First-principles data

Cd2ZnAsI3 (Pm) / r²SCAN's bands fitted to HSE06's (with spin-orbit coupling) / band gap used in the calculation (HSE06 with spin-orbit coupling): 1.82 eV
NSO4F (P1) / a learned potential, harmonic, on a structure that the potential relaxed and DFT didn't / wavenumber of the lowest-lying q = 0 optical phonon computed with an ML potential (negative for an unstable mode): 69 cm⁻¹ / highest zone-centre mode wavenumber from an ML force field neglecting LO/TO splitting: 2331 cm⁻¹ / lowest phonon frequency at cell-doubling wavevectors from a machine-learning potential (negative if imaginary): 23 cm⁻¹ / phonon ω_max (MLIP): 2340 cm⁻¹
Bi₆O₆TeBr₄ (Amm2) / HSE / magnetic moment: 0.00 μ_B/atom
LiSnB₆ (Cmce) / TASK / calculated band-gap energy: 2.06 eV
In₃Sn₃RuSi₂AsO₈ (R3m) / r²SCANh / calculated band-gap energy: 2.54 eV
BaSrSn (F4̄3m) / r²SCAN / bulk elastic modulus: 24 GPa
(103)-oriented V₂Mo₃H surface (I4̄m2) / r²SCAN / surface energy: 2.91 J m⁻²
MnGeO₄ (P2₁/c) / r²SCAN / atomic volume: 9.3 A^3/atom
MgMnTeO6 (P42nm) / r²SCAN / Debye average elastic wave velocity (vm): 4.95 km s⁻¹ / fastest elastic wave speed in any crystal direction: 8.84 km s⁻¹ / minimum sound velocity over all directions: 2.92 km s⁻¹ / polycrystalline acoustic impedance: 43.2 MRayl / κ_min (Cahill, 300 K): 1.48 W/(m K)
In₃GaSe₃ (Pnnm) / r²SCAN / density ρ: 5.66 g/cm^3 / E_hull (compound itself excluded from the hull): 31 meV/atom / cohesive energy of the solid: 3.07 eV/atom
wurtzite AlP (P63mc) / DD-RSH-CAM / calculated band-gap energy: 2.87 eV; vs lab value: AlP (F-43m): band gap 2.45 eV (300 K, indirect absorption edge)
Ba₂Fe₄OS₅ (Pmm2) / r²SCAN / density ρ: 4.31 g/cm^3 / E_hull (compound itself excluded from the hull): 52 meV/atom / cohesive energy of the solid: 4.69 eV/atom
aurostibite (AuSb₂) / r²SCAN / calculated band-gap energy: 0.00 eV; vs lab value: band gap 0 eV (a metal, no gap)
InNb₂O₄F₂ (I4₁/amd) / r²SCAN, from the Fermi surface / average plasma frequency ωp: 1.64 eV
Mg₂W₃O₈ (P6₃mc) / r²SCAN+U / atomic volume: 11.1 A^3/atom
ZrN (P63/mmc) / phonons alone in r²SCAN, at 300 K / electronic mean free path ℓ at T = 300 K calculated with r²SCAN: 17.4 nm